When PtSb2 (space group P-3m1) is calculated with r2SCAN meta-GGA, the density of states within about 0.2 eV of the Fermi level is 0.552 states/eV per atom and the mean Fermi velocity is 9.057 10⁵ m/s. We ran PBE0@PBE on a sheet of SnZnS2 (space group R3m) (2 layers) and found that its calculated smallest direct gap is 2.759 eV. We ran PET-OMat-S (machine-learned potential) on CdZnNb2O7 (space group C2, #5) and found that its shear modulus (Hill average) is 20.18 GPa, its Young's modulus (Hill average) is 55.69 GPa, its highest zone-centre vibration of the computed cell is 845.6 cm⁻¹, its Poisson's ratio (Hill average) is 0.380, its longitudinal speed of sound in a polycrystal is 4.691 km/s and its transverse speed of sound in a polycrystal is 2.065 km/s. When BaTlSiH(11-20) surface (space group P3m1, #156) (9.0 Å film) is calculated with DFT (PBEsol), the ionization energy is 3.79 eV. We ran DFT (PBEsol) on PdNi3 (space group Pmmm, #47) and found that its Poisson's ratio (Hill average) is 0.322, its longitudinal speed of sound in a polycrystal is 5.722 km/s, its transverse speed of sound in a polycrystal is 2.930 km/s and its elastic Debye temperature is 432.6 K. We ran PBE+D3(BJ) on ordered WS1.25Te0.75 (space group Cm, #8) and found that its energy of formation is -0.60 eV/atom. We ran r2SCAN+rVV10 on a neutral H interstitial in W2MoS6 (space group Cm) (36-atom cell, from the pure elements) (remark: doubtful: it includes the strain energy of another functional's geometry) and found that its defect formation energy is 1.82 eV. We ran DFT (PBE) on ordered In0.25Ga0.25Al0.5Sb (space group P-4m2, #115) and found that its energy of formation is -0.15 eV/atom. When ordered PbTe0.5S0.25Se0.25 (space group Pmmm, #47) is calculated with SevenNet-0 (machine-learned potential), the energy of formation is -0.45 eV/atom. We ran rSCAN on AlB2-type ScB2 (space group P6/mmm, #191) and found that its density of states within about 0.4 eV of the Fermi level is 0.267 states/eV per atom. We ran DFT-LDA on an isolated sheet of TaMoS4 (space group Pm, #6) (1 layer) and found that its density of states within about 0.2 eV of the Fermi level is 0.484 states/eV per atom. We ran PBE+D3(BJ) on a Te substitutional on Br (TeBr) in CdI2-type MgBr2 (under -0.5% of biaxial strain in the (0001) plane, 1 in 18) and found that its lattice constant a is 3.795 Å, its lattice constant c is 6.389 Å, its mean distance from the doped site to its 3 nearest neighbours is 2.892 Å and its change in volume per atom is 1.687 %. Experimentally, ZnAl2O4 (Fd-3m) has a formation enthalpy of -2071 kJ/mol (298 K). We ran revPBE+D3 on gahnite (ZnAl2O4) (remark: doubtful: it includes the strain energy of another functional's geometry) and found that its energy of formation is -2.69 eV/atom. In experiments on Ti2PbC (P63/mmc), a = 3.201, c = 13.78 Å (powder). We ran DFT (PBEsol) on Ti2PbC MAX phase and found that its lattice constant a is 3.187 Å and its lattice constant c is 13.84 Å. When the (110) surface of TaMo4 (space group I4/m) (14.9 Å film) is calculated with DFT-LDA, the surface energy is 3.55 J/m2. When LaIrGe3(100) surface (space group I4mm, #107) (8.8 Å film) is calculated with DFT (PBEsol), the work function is 4.19 eV. When ordered Cd0.5Zn0.5O(11-20) surface (space group R3m, #160) (6.9 Å film) is calculated with DFT (PBE), the electron affinity is 4.81 eV. When a sheet of TaSe2 (space group P63/mmc) (1 layer) is calculated with r2SCAN+D3(BJ)-ATM+SOC (remark: doubtful: it includes the strain energy of another functional's geometry), the cleavage energy is 0.31 J/m2. We ran PET-MAD-S 1.6 (machine-learned potential) on CsKSiF6(110) surface (space group F-43m, #216) (9.1 Å film) and found that its surface energy is 0.17 J/m2. We ran PET-OMat-S (machine-learned potential) on Pb3GeSn2 (space group P3m1) and found that its elastic constant C44 is 10.78 GPa and its highest zone-centre vibration of the computed cell is 183.5 cm⁻¹. When a H substitutional on O (HO) in magnesite (MgCO3) (1 in 18) is calculated with HSE06@PBE, the calculated widest gap near the Fermi level is 4.632 eV, the calculated gap between filled and empty levels is 2.240 eV, the net spin moment of the cell is 1 μB and the largest spin moment on one atom is 0.231 μB. When P substituting for O in Zn2HfO4 (space group I41/amd) (1 in 16) is calculated with DFT (PBEsol) (remark: doubtful), the lattice constant c is 8.741 Å. When the (001) surface of CsGaS2-mC16 (space group C2/c) (5.5 Å film) is calculated with r2SCAN meta-GGA, the mean distance to the nearest neighbour is 2.511 Å, the distance between the film's outermost nuclei is 3.499 Å and the shortest distance between two atoms is 2.093 Å. When Ti4C3N(11-20) surface (space group R-3m, #166) (4.5 Å film) is calculated with DFT (PBEsol), the work function is 3.95 eV. When CoNiSi2(010) surface (space group Pmc21, #26) (11.7 Å film) is calculated with DFT (PBE), the density of states within about 0.2 eV of the Fermi level is 0.512 states/eV per atom. When an isolated sheet of BiSbTe3 is calculated with DFT (PBE), the electron affinity is 4.44 eV. When Cs on a lattice site (CsSr) in body-centered cubic Sr (6.25% Cs) is calculated with DFT (PBEsol) (remark: doubtful: the average over energy may be far from the value at the Fermi level itself, and can even change the other way), the density of states within about 0.4 eV of the Fermi level is 1.286 states/eV per atom. When NbMo2 (space group Fmmm, #69) is calculated with DFT (PBE), the density of states within about 0.4 eV of the Fermi level is 0.579 states/eV per atom. Experimentally, undoped SiC (3C, F-43m) has a band gap of 2.36 eV (300 K). When an As substitutional on C (AsC) in 3C-SiC (1 in 27) is calculated with HSE03, the calculated widest gap near the Fermi level is 1.716 eV and the calculated gap between filled and empty levels is 0.000 eV. When ordered CsYCdTe0.5Se2.5 (space group Amm2, #38) is calculated with DFT (PBE), the volume is 34.4 Å³/atom. We ran DFT (PBE) on face-centered cubic Ru(111) surface (4.3 Å film) (remark: doubtful: it includes the strain energy of another functional's geometry) and found that its surface energy is 2.27 J/m2. When the (110) surface of CsCl-type CoSi (space group Pm-3m) (5.9 Å film) is calculated with DFT (PBE), the mean distance to the nearest neighbour is 2.365 Å, the distance between the film's outermost nuclei is 4.104 Å and the shortest distance between two atoms is 2.314 Å.